[r2SCAN] Ba3Bi4Zn3 [Pnma]: atomic volume = 33.0 Å³ per atom
[r2SCAN+U] BaCoInO4 [P2_1/m]: atomic volume = 15.9 Å³ per atom
[r2SCAN] Ag3O4PdY [P1]: atomic volume = 15.0 Å³ per atom
[r2SCAN] HfMoN [P4/nmm]: atomic volume = 13.1 Å³ per atom
[r2SCAN+rVV10] Ni2Sc2Te5 [R-3m]: atomic volume = 22.7 Å³ per atom
[r2SCAN] GePt2Ti [I4/mmm]: atomic volume = 15.5 Å³ per atom
[r2SCAN] NbNiSi [Pnma]: atomic volume = 13.4 Å³ per atom
[r2SCAN+U+rVV10] Cu2CoSbO5 [Cmmm]: atomic volume = 13.6 Å³ per atom
[HSE06+D3] Cd4GeTe6 [Cc]: atomic volume = 31.1 Å³ per atom
[r2SCAN] bismuth orthoniobate (BiNbO4) [P3]: atomic volume = 21.0 Å³ per atom; vs experiment: BiNbO4 (P-1): volume = 13.55 Å³/atom (diffraction)
[r2SCAN] Cu5AuSn2 [Pmm2]: atomic volume = 15.0 Å³ per atom
[r2SCAN] AuCaFS [Cmme]: atomic volume = 17.8 Å³ per atom
[r2SCAN] Li3Mn2N6YZr2 [Cm]: atomic volume = 11.6 Å³ per atom
[r2SCAN+rVV10] CaMgTe2 [P3m1]: atomic volume = 33.4 Å³ per atom
[r2SCAN] Mo2NdO7 [Cmcm]: atomic volume = 12.8 Å³ per atom
[r2SCAN] CoFe2Ge [P4/mmm]: atomic volume = 12.2 Å³ per atom
[r2SCAN] La2NiSrTe5 [Pmmm]: atomic volume = 42.3 Å³ per atom
[r2SCAN] MoO2Sc [P-1], nonmagnetic calculation: atomic volume = 12.6 Å³ per atom
[r2SCAN] IrOsTi3 [I4mm]: atomic volume = 15.0 Å³ per atom
[r2SCAN] In2N4W [P3_1]: atomic volume = 16.3 Å³ per atom
[r2SCAN+rVV10] Cu5S4Se [C2/m]: atomic volume = 17.1 Å³ per atom
[r2SCAN] CoMnN2Sr [Pmmn]: atomic volume = 13.0 Å³ per atom
[r2SCAN+U] NiAs-type magnesia [P6_3/mmc]: atomic volume = 9.4 Å³ per atom; vs experiment: MgO (Fm-3m): volume = 9.28 Å³/atom (77 K, diffraction)
[r2SCAN] HfMo2O5 [Pc]: atomic volume = 11.5 Å³ per atom
[r2SCAN] NiTiW2 [P4/nmm], nonmagnetic calculation: atomic volume = 14.6 Å³ per atom
[r2SCAN+rVV10] NbSe2V [P6_3/mmc]: atomic volume = 17.6 Å³ per atom
[r2SCAN] AgCs3O [Pm-3m]: atomic volume = 40.3 Å³ per atom
[r2SCAN] Si2W5 [P4/nmm], nonmagnetic calculation: atomic volume = 14.8 Å³ per atom
[HSE06] sodium zinc arsenate (NaZnAsO4) [P6_3]: atomic volume = 14.1 Å³ per atom
[r2SCAN] GaSiTi2 [P4/mbm]: atomic volume = 15.4 Å³ per atom
[r2SCAN+rVV10] Al2Nb8Te24V5 [R-3m]: atomic volume = 26.6 Å³ per atom
[r2SCAN+rVV10] MgRh3Sb4 [P-3m1], nonmagnetic calculation: atomic volume = 20.3 Å³ per atom